Calculated properties

[r2SCAN] orthorhombic Ru2SrO6 (space group Pnma): site magnetic moment (max.) = 1.25 Bohr magnetons, magnetisation μ_0M = 0.00 T, energy advantage of parallel spin alignment over the best alternative arrangement = -229 meV per magnetic atom [measured: Ru2SrO6 (P-31m): ordered moment 1.425 μB (for Ru, 7.5 K, neutron powder diffraction)]
[r²SCAN+rVV10] rhombohedral HfNiS3 (space group R3c): site magnetic moment (max.) = 1.33 Bohr magnetons, magnetisation μ_0M = 0.00 T, energy advantage of parallel spin alignment over the best alternative arrangement = -92 meV per magnetic atom
[r2SCAN] tetragonal Zn2V5Nb (space group P-4m2) (remark: the magnetic order is undecided): site magnetic moment (max.) = 1.31 Bohr magnetons, magnetisation μ_0M = 0.00 T, abs(P(E_F)) = 0.00 %, energy advantage of parallel spin alignment over the best alternative arrangement = -29 meV per magnetic atom
[HSE06+D3] CoSnF7 (space group P-1): site magnetic moment (max.) = 3.17 Bohr magnetons, magnetisation μ_0M = 0.00 T, energy advantage of parallel spin alignment over the best alternative arrangement = -89 meV per magnetic atom
[r2SCAN] tetragonal GdB2C (space group P42/mbc) (remark: the magnetic order is undecided): site magnetic moment (max.) = 6.97 Bohr magnetons, magnetisation μ_0M = 0.00 T, abs(P(E_F)) = 0.00 %, energy advantage of parallel spin alignment over the best alternative arrangement = -3 meV per magnetic atom
[HSE06] orthorhombic MnCs2S2 (space group Ibam): site magnetic moment (max.) = 4.28 Bohr magnetons, magnetisation μ_0M = 0.00 T, energy advantage of parallel spin alignment over the best alternative arrangement = -102 meV per magnetic atom
[r2SCAN] La8Fe4Ti4SiAs3N12 (space group P4mm): site magnetic moment (max.) = 2.92 Bohr magnetons, magnetisation μ_0M = 0.02 T, abs(P(E_F)) = 57 %, energy advantage of parallel spin alignment over the best alternative arrangement = -179 meV per magnetic atom
[r²SCAN+U] rhombohedral FeCu3La4O12 (space group R-3): site magnetic moment (max.) = 3.72 Bohr magnetons, magnetisation μ_0M = 0.15 T, energy advantage of parallel spin alignment over the best alternative arrangement = -216 meV per magnetic atom
[r2SCAN] tetragonal AuMn3 (space group P4/mmm) (remark: the magnetic order is undecided): site magnetic moment (max.) = 4.04 Bohr magnetons, magnetisation μ_0M = 0.28 T, abs(P(E_F)) = 37 %, energy advantage of parallel spin alignment over the best alternative arrangement = -293 meV per magnetic atom
[r2SCAN] monoclinic Mn3V2C3 (space group C2/m): site magnetic moment (max.) = 4.03 Bohr magnetons, magnetisation μ_0M = 0.00 T, abs(P(E_F)) = 0.00 %, energy advantage of parallel spin alignment over the best alternative arrangement = -51 meV per magnetic atom
[r2SCAN] CuCr2S4 (space group Fd-3m): site magnetic moment (max.) = 2.68 Bohr magnetons, magnetisation μ_0M = 0.50 T, abs(P(E_F)) = 61 %, energy advantage of parallel spin alignment over the best alternative arrangement = 42 meV per magnetic atom [measured: saturation moment per atom 0.654 μB (spinel, 4 K)]
[r2SCAN] CaY5Co6C6 (space group P-4m2): site magnetic moment (max.) = 1.51 Bohr magnetons, magnetisation μ_0M = 0.00 T, abs(P(E_F)) = 0.00 %, energy advantage of parallel spin alignment over the best alternative arrangement = -58.7 meV per magnetic atom
[r²SCAN+rVV10] monoclinic VNbTe2 (space group P2/c) (remark: the magnetic order is undecided): site magnetic moment (max.) = 2.48 Bohr magnetons, magnetisation μ_0M = 0.00 T
[r2SCAN] tetragonal Ni6KO12 (space group I4/m): site magnetic moment (max.) = 0.20 Bohr magnetons, magnetisation μ_0M = 0.06 T, abs(P(E_F)) = 100 %, energy advantage of parallel spin alignment over the best alternative arrangement = 4 meV per magnetic atom
[r²SCAN+rVV10] monoclinic Fe3CrAs3 (space group C2/m): site magnetic moment (max.) = 3.06 Bohr magnetons, magnetisation μ_0M = 1.22 T, abs(P(E_F)) = 14 %, energy advantage of parallel spin alignment over the best alternative arrangement = 10.3 meV per magnetic atom
[r²SCAN+rVV10] triclinic Cu4MnC2S2 (space group P1): site magnetic moment (max.) = 4.21 Bohr magnetons, magnetisation μ_0M = 0.00 T, abs(P(E_F)) = 0.00 %, energy advantage of parallel spin alignment over the best alternative arrangement = -128 meV per magnetic atom
[r²SCAN+rVV10] BiCu4O4 (space group P1): site magnetic moment (max.) = 0.59 Bohr magnetons, magnetisation μ_0M = 0.00 T, abs(P(E_F)) = 0.00 %, energy advantage of parallel spin alignment over the best alternative arrangement = -51 meV per magnetic atom
[r2SCAN] OsRe3O8 (space group Immm) (remark: the magnetic order is undecided): site magnetic moment (max.) = 0.28 Bohr magnetons, magnetisation μ_0M = 0.00 T, abs(P(E_F)) = 0.00 %, energy advantage of parallel spin alignment over the best alternative arrangement = -1 meV per magnetic atom
[r²SCAN+U] monoclinic WTaO5 (space group C2/c): site magnetic moment (max.) = 0.41 Bohr magnetons, magnetisation μ_0M = 0.00 T, energy advantage of parallel spin alignment over the best alternative arrangement = -6 meV per magnetic atom
[r²SCAN+U] CoRuO2(BO3) (space group C2221): site magnetic moment (max.) = 2.68 Bohr magnetons, magnetisation μ_0M = 0.00 T
[r²SCAN+U] rhombohedral Ni3CuLiO8 (space group R-3m): site magnetic moment (max.) = 1.02 Bohr magnetons, magnetisation μ_0M = 0.00 T, energy advantage of parallel spin alignment over the best alternative arrangement = -36 meV per magnetic atom
[r2SCAN] orthorhombic iron dioxide (space group Pbcn): site magnetic moment (max.) = 3.58 Bohr magnetons, magnetisation μ_0M = 0.00 T, abs(P(E_F)) = 0.00 %, energy advantage of parallel spin alignment over the best alternative arrangement = -188 meV per magnetic atom
[r2SCAN] rhombohedral VCr3Mg2S8 (space group R-3m) (remark: the magnetic order is undecided): site magnetic moment (max.) = 2.81 Bohr magnetons, magnetisation μ_0M = 0.48 T
[r2SCAN] orthorhombic Sc4Si3 (space group Pnma): site magnetic moment (max.) = 0.25 Bohr magnetons, magnetisation μ_0M = 0.12 T, abs(P(E_F)) = 38 %, energy advantage of parallel spin alignment over the best alternative arrangement = 4 meV per magnetic atom
[HSE06] monoclinic Fe2GeO5 (space group P2/m): site magnetic moment (max.) = 4.01 Bohr magnetons, magnetisation μ_0M = 0.00 T, energy advantage of parallel spin alignment over the best alternative arrangement = -229 meV per magnetic atom
[r²SCAN+rVV10] pyrite-type manganese disulfide: site magnetic moment (max.) = 4.24 Bohr magnetons, magnetisation μ_0M = 0.00 T, energy advantage of parallel spin alignment over the best alternative arrangement = -127 meV per magnetic atom [measured: ordered moment 5 μB (for Mn, 4.2 K)]
[HSE06] trigonal Mo2Mg6O9 (space group P-31m): site magnetic moment (max.) = 1.55 Bohr magnetons, magnetisation μ_0M = 0.00 T
[r²SCAN+rVV10] Cu4WSe5 (space group I4/mmm): site magnetic moment (max.) = 0.86 Bohr magnetons, magnetisation μ_0M = 0.00 T, abs(P(E_F)) = 0.00 %, energy advantage of parallel spin alignment over the best alternative arrangement = -74 meV per magnetic atom
[r²SCAN+U] tetragonal CoMg2O4 (space group P4122) (remark: the magnetic order is undecided): site magnetic moment (max.) = 1.04 Bohr magnetons, magnetisation μ_0M = 0.17 T, energy advantage of parallel spin alignment over the best alternative arrangement = 0.0 meV per magnetic atom
[r2SCAN] rhombohedral TcRh4O8 (space group R-3m) (remark: the magnetic order is undecided): site magnetic moment (max.) = 1.92 Bohr magnetons, magnetisation μ_0M = 0.34 T, abs(P(E_F)) = 44 %, energy advantage of parallel spin alignment over the best alternative arrangement = 0.0 meV per magnetic atom
[r²SCAN+U] orthorhombic Cu4Ca3O7 (space group Cmmm): site magnetic moment (max.) = 0.59 Bohr magnetons, magnetisation μ_0M = 0.00 T
[r2SCAN] cubic OsMg3O6 (space group Ia-3): site magnetic moment (max.) = 0.97 Bohr magnetons, magnetisation μ_0M = 0.22 T, abs(P(E_F)) = 100 %, energy advantage of parallel spin alignment over the best alternative arrangement = 37.2 meV per magnetic atom